Computed values

Crystal & Space group & Case & experimental value & Functional & Result \\
\hline
LiSr2O2Cl & R-3m & - & - & an estimate of Ce³⁺'s light (PBEsol ΔSCF and a learned potential's force constants) & estimated Stokes shift of the Ce³⁺ emission 1.04 eV; estimated spectral width of each of the two luminescence bands of trivalent cerium at room temperature 414 meV \\
monoclinic BaMnGaF$_{7}$ & C2/c & - & - & r2SCAN meta-GGA & formation energy from the elements -3.3 eV/atom \\
hexagonal GaZr$_{4}$N$_{3}$ & P6$_{3}$/mmc & - & - & r2SCAN meta-GGA & particle elongation (Gibbs–Wulff construction) 1.3; equilibrium morphology flatness 1; surface area fraction of the dominant form on the equilibrium crystal shape 38 %; mean specific surface energy of the Wulff polyhedron 1.917 J m⁻²; energy of formation of a 5 nm nanocrystal -1.396 eV/atom; particle sphericity from the Wulff construction 0.93 \\
tetragonal PtCu$_{2}$ & I4$_{1}$/amd & - & - & r2SCAN+rVV10 & calculated density 14.06 g/cm³; energy above the lowest-energy combination of other phases 8 meV per atom; atomisation energy per atom 4.95 eV/atom; DOS at the Fermi level 0.50 per eV per atom \\
triclinic Na$_{2}$CaP$_{2}$O$_{7}$ & P-1 & - & - & r2SCAN meta-GGA & calculated bandgap energy 5.8 eV \\
AgCuHgSnTe4 & I-4 & - & - & r2SCAN+rVV10 & formation energy from the elements -0.2 eV/atom \\
monoclinic CoSbSe (100) & P2/m & - & - & r2SCAN meta-GGA & work function 4.8 eV \\
Fe3Al2Si3 & P-1 & - & volume 12.54 Å³/atom (293 K, diffraction) & r2SCAN meta-GGA & volume per atom 12 Å³/atom \\
In2SiS3 & P-1 & - & - & r2SCAN+rVV10 & rigidity modulus 9 GPa; modulus of elasticity in tension 23 GPa \\
MgGeAs2 & I-42d & - & - & HSE06 hybrid DFT & calculated minimum direct energy gap 1.57 eV; calculated energy gap including spin-orbit interaction 1.51 eV \\
orthorhombic Ra$_{3}$Bi$_{2}$O & Cmcm & - & - & r2SCAN+rVV10 & formation energy from the elements -1.5 eV/atom \\
rhombohedral Fe$_{7}$Ti$_{3}$O$_{15}$ & R-3 & - & - & r2SCAN meta-GGA & calculated bandgap energy 0.0 eV \\
Fe8Ga & I4/mmm & (210) surface & - & r2SCAN meta-GGA & γ$_{surf}$ 2.3 J m⁻² \\
In8Mo12O47 & P1 & - & - & r2SCAN meta-GGA & calculated density 3.84 g/cm³; atomisation energy per atom 5.29 eV/atom \\
cubic Fe$_{13}$Ga$_{3}$ & Pm-3m & - & - & r2SCAN meta-GGA & volume per atom 12 Å³/atom \\
Ba16FeSc7Mo8O48 & Fmmm & - & - & r2SCAN+U & volume per atom 14 Å³/atom \\
monoclinic Y(SeO$_{3}$)F & P2$_{1}$/c & - & - & an estimate of Ce³⁺'s light (r2SCAN+U ΔSCF and a learned potential's force constants, scaled to measurement) & est. Ce(III) 5d-to-4f transition energy in emission 3.54 eV \\
SnTe & Pnma & - & SnTe (NaCl type, Fm-3m): band gap 0.18 eV (at L) & evGW0 from r2SCAN & minimum vertical QP gap in eigenvalue-only self-consistent GW with fixed W (evGW0) 1.04 eV \\
cubic ordered In$_{0.75}$Al$_{0.25}$As & P-43m & - & - & HSE06 with spin-orbit coupling & calculated bandgap energy 0.9 eV \\
hexagonal Ni$_{5}$Si$_{3}$ & P6$_{3}$/mcm & - & - & the RPA on the volume (on r2SCAN's orbitals) & V$_{0}$ (RPA) 11.41 Å³/atom \\
Pt2Bi3Sb & P21 & (100) surface & - & r2SCAN meta-GGA & energy of hydrogen adsorption with the regularized-restored SCAN (r²SCAN) functional -0.071 eV; CO adsorption energy using the regularized-restored SCAN (r²SCAN) functional -0.96 eV; difference in adsorption energy (H minus CO) at the r2SCAN level 0.89 eV \\
tetragonal LiGaPo$_{2}$ & I-42d & - & - & r2SCAN+rVV10 & volume per atom 32 Å³/atom \\
Sc4Ga2O & I4/mmm & (001) surface & - & r2SCAN meta-GGA & r2SCAN energy change on adsorption of H$_{2}$ without dissociation -0.24 eV \\
triclinic In$_{5}$SnSb$_{3}$Te (2-10) & P1 & - & - & r2SCAN+rVV10 & γ$_{surf}$ 0.5 J m⁻² \\